{"formula": "C18H4Cl4N4S4", "sg": "P-1, No. 2", "case": "at 2 GPa", "experiment": "C18H4Cl4N4S4 (P-1) at ambient pressure: volume 13.47 Å³/atom (93 K, diffraction)", "xc": "HSE06+D3", "volume [Å³/atom]": 13}
{"formula": "Mo2VSe6", "sg": "C2/m", "xc": "optB88-vdW", "density of states within about 0.2 eV of the Fermi level [states/eV per atom]": 0.435, "spin polarisation near the Fermi level [%]": 39.84, "largest spin moment on one atom [μB]": 0.572}